SnZrTi2O8 in P422, #89
functional: DFT-LDA
calculated VBM–CBM gap: 1.19 eV

C10H4F2O2S in Pnma, #62
functional: HSE06+D3
remark: doubtful: two programs disagree under rVV10
c lattice constant: 3.777 Å
observed: c = 3.708 Å (single crystal, 120 K, single-crystal X-ray diffraction, on the paper's own axes)

KHF2 in P63/mmc, on the lattice of TlHF2
functional: HSE06 hybrid DFT
calculated VBM–CBM gap: 8.14 eV

LiRuS3 in R-3, #148
functional: r2SCAN meta-GGA
unit-cell parameter a: 6.261 Å
c lattice constant: 15.27 Å
D_calc: 3.924 g/cc
average distance from each atom to its closest neighbor: 2.365 Å

FeC4N6 in P4_2/mnm, #136
functional: DFT (PBEsol)
harmonic mean of the directional hole effective masses: 1.255 m_e
G_VRH: 20.25 GPa
Young's modulus E in the Hill approximation: 55.56 GPa
elastic stiffness constant C11: 59.85 GPa
elastic stiffness constant C12: 53.17 GPa

FeIr2Al3 in P4/mmm, #123
functional: DFT (PBEsol)
incompressibility: 232 GPa

PuCd3 in Pm-3m, #221
functional: TM
remark: not the ground state
net magnetization: 0.00 μB/atom

Zr5Sb4 in P6_3/mcm, #193, -3% isotropic strain within the (11-20) plane
functional: r2SCAN meta-GGA
remark: doubtful
energy relative to the unstrained structure: 25.68 meV per atom

Pt3Ir2Co5 in P3m1, #156
functional: vdW-DF-cx
remark: doubtful: it includes the strain energy of another functional's geometry
enthalpy of formation: 0.10 eV/atom

TaNb9 in P4/mmm
functional: DFT (PBEsol)
mean density of states in a window of roughly ±0.2 eV centred on E_F: 1.533 states/eV per atom

Ir6LiAl5 in Cmmm
functional: DFT-LDA
mean density of states in a window of roughly ±0.4 eV centred on E_F: 0.208 states/eV per atom

CdBe2ZnS4 in P3m1
functional: SevenNet-l3i5 (machine-learned potential)
remark: without LO-TO splitting
highest optical phonon frequency at Γ: 625 cm^-1